First-principles data

When W0.5Mo0.5SeS (alloy, P63/mmc) is measured, the optical gap is 1.74 eV (nanostructure, UV-Vis absorbance). According to HSE06+D3, ordered W0.5Mo0.5SeS [P-6m2] has a calculated bandgap of 0.86 eV.
According to r2SCAN+rVV10, NaCaMgSbO [Pmmm] has a mean atomic volume of 18.8 Å³/atom.
According to r2SCAN+rVV10, Zn4Ge3Se10 [I-42d] has an E-modulus of 59 GPa.
According to r²SCAN, ErCo2Zn2C (erbium cobalt zinc carbide) [P4/mmm] has a shear modulus G of 84 GPa and an E-modulus of 214 GPa.
According to r2SCAN+U, the (0001) surface of PbBiFeHfO6 [R3] has a surface energy σ of 0.90 J m⁻².
At the r2SCAN+U level, Ta5V7O24 (tantalum vanadium oxide) [Pm] shows a calculated direct gap Eg^dir of 0.64 eV.
At the r²SCAN level, the V-Pt-Be compound V6PtBe [Pm-3] shows a shear modulus G of 100 GPa and an E-modulus of 255 GPa.
At the r2SCAN+rVV10 level, Ge3Se2S [P-3m1] shows a net spin moment of 0.00 μ_B/atom.
According to anisotropic Eliashberg theory in r2SCAN, Ti5ZnB4N [Pmmm] has a Tc within anisotropic Migdal-Eliashberg theory at the r2SCAN level of 0.1 K.
According to G0W0 with spin-orbit coupling, Sr2BiScO6 [P21/c] has a calculated bandgap of 4.32 eV.
According to r²SCAN, the (201) surface of HfTiNi2Ge2 [P-4m2] (no spin) (remark: may be polar) has a surface energy σ of 2.34 J m⁻².
At the G0W0 from r2SCAN, before the exciton level, Sc2Ti3O9 (scandium titanium oxide) [C2/c] shows a calculated G0W0 band gap without excitonic effects of 4.46 eV.